GaBP2 [P3m1], +2.4% biaxial strain in the (0001) plane by DFT (PBEsol) => calculated minimum direct band gap 0.768 eV
anatase TiO2 [No. 141] by WC => calculated minimum direct band gap 2.428 eV [experimental value: smallest direct gap 3.98 eV (anatase, experiment quoted from earlier work)]
B1 SrSe by GW (G0W0@PBE) => calculated minimum direct band gap 4.172 eV [experimental value: smallest direct gap 4.47 eV (single crystal, optical spectra)]
Li2O [Fm-3m], at 9 GPa by GW (G0W0@LDA) => calculated minimum direct band gap 9.048 eV